Simulation summary

## Sc6Bi3SbTe2 in C2
PET-OMat-S (machine-learned potential) results
volume per atom: 27 Å^3/atom

## monoclinic yttrium(III) oxide, uniaxial [100] strain of +0.75%
r²SCAN results
volume per atom: 14 Å^3/atom
expt.: unstrained Y2O3 (Ia-3): volume 14.87 Å³/atom (diffraction)

## rubidium hexafluoridobromate(V) (RbBrF6) in No. 166
TM results
volume per atom: 16 Å^3/atom

## Cu3O in No. 162
r²SCAN-L results
volume per atom: 11 Å^3/atom

## Pt2Te in No. 194, uniaxial [1-100] strain of +1.5%
HSE06 results
volume per atom: 19 Å^3/atom

## TaW2Cr in No. 44
PBEsol results
volume per atom: 15 Å^3/atom

## LiCuZn2 in No. 71
r²SCAN+SOC results
volume per atom: 13 Å^3/atom

## YScAlN3 in No. 156, uniaxial [0001] strain of -1%
LAK results
volume per atom: 12 Å^3/atom

## Zn3S2Se in Cmc21
Stillinger-Weber (force field) results
volume per atom: 21 Å^3/atom

## CaTaNO2 in No. 99
MS0 results
volume per atom: 14 Å^3/atom

## AuPt2Zn in No. 119
HSE06 results
volume per atom: 15 Å^3/atom

## Nb2Ta2GeSi in No. 99
r²SCAN results
volume per atom: 17 Å^3/atom

## SiSn in P-6m2, at 0.5 GPa
LDA results
volume per atom: 26 Å^3/atom

## SrNi2Sb2 in No. 164
HSE06 results
volume per atom: 23 Å^3/atom

## Ge2Sn in I41/amd
GFN1-xTB (tight binding) results
volume per atom: 27 Å^3/atom

## ordered Zr0.5Ti0.5O2 in No. 109
PBEsol results
volume per atom: 12 Å^3/atom

## Mg2Y6Ga3Si in No. 107
r²SCAN+SOC results
volume per atom: 24 Å^3/atom

## ZnSn in No. 187
PBEsol results
volume per atom: 22 Å^3/atom

## RhCu2Al2 in No. 156
r²SCAN results
volume per atom: 14 Å^3/atom

## OsCu5 in Cmmm
r²SCAN+rVV10 results
volume per atom: 12 Å^3/atom

## Sr6ZrO8 in No. 225, at p = 8 GPa
rigid-ion Morse (force field) results
volume per atom: 16 Å^3/atom

## Na2HgSiS3Se in Cm
PBEsol results
volume per atom: 23 Å^3/atom

## WInO4 in No. 65
MS-PBEl results
volume per atom: 12 Å^3/atom

## TiTa3Zr2N6 in No. 155
PET-OMat-S (machine-learned potential) results
volume per atom: 11 Å^3/atom